* YAlCO (space group P63mc): DFT-PBEsol incompressibility 162 GPa
* Cs3RbN6Cl2 (space group P4): DFT-PBEsol incompressibility 17 GPa
* magnesium tantalum niobium nitride (Mg3TaNb2N6) (space group C2/m): PET-OMat-S (machine-learned potential) incompressibility 207 GPa
* lutetium yttrium oxide (LuYO3) (space group P21/m): DFT-HSE06 incompressibility 71 GPa
* Ti-Mo-Cu compound Ti4MoCu3 (space group P4/mmm): MACE-MPA-0 (machine-learned potential) incompressibility 127 GPa
* calcium platinum oxide (Ca3PtO4) (space group I4/mmm): DFT-PBEsol incompressibility 119 GPa
* ordered AlSb0.75As0.25 (space group R-3m): PET-OMAD-S (machine-learned potential) incompressibility 66 GPa
* iron scandium fluoride (FeScF6) (space group R-3): DFT-PBEsol incompressibility 13 GPa
* ordered Mo0.5W0.5Au5 (space group C2/m): DFT-PBEsol incompressibility 182 GPa
* Ti-Co-Rh compound Ti3CoRh2 (space group P4/mmm): PET-OMat-S (machine-learned potential) incompressibility 174 GPa
* In2GaPAs2 (space group Imm2): PET-OMAD-S (machine-learned potential) incompressibility 60 GPa
* Ti-In compound Ti7In (space group Fm-3m): DFT-PBEsol incompressibility 117 GPa
* IrAsTe (space group P213): DFT-PBEsol incompressibility 158 GPa
* BeZnSnSiAs4 (space group I-4): PET-MAD-S 1.6+D3(BJ) (machine-learned potential) incompressibility 69 GPa
* alpha-tin monosulfide (space group Pnma), at 1.5 GPa: DFT-r2SCAN incompressibility 36 GPa; vs measured: SnS (Pnma): bulk modulus 36.6 GPa (synchrotron powder XRD under pressure)
* Mg-Ti-Zn-Pt compound MgTiZnPt (space group F-43m): MACE-MPA-0 (machine-learned potential) incompressibility 121 GPa
* Ti-Ir-Ag compound Ti2IrAg (space group P4/mmm): DFT-HSE06 incompressibility 187 GPa
* BaScCuSe3 (space group Cmcm): DFT-PBEsol incompressibility 56 GPa
* IrBiTe (space group P213): DFT-PBEsol incompressibility 126 GPa
* Ti-Pt compound TiPt2 (space group Cmcm): DFT-r2SCAN incompressibility 219 GPa
* MoPd3 (space group I4/mmm): DFT-r2SCAN incompressibility 231 GPa
* Nb-W compound NbW3 (space group P4/mmm): DFT-PBEsol incompressibility 284 GPa
* ordered FrCl0.25Br0.75 (space group Pm-3m): vdW-DF2 incompressibility 13 GPa
* Ba2ScO3Cl (space group P4/nmm): MACE-MPA-0 (machine-learned potential) incompressibility 63 GPa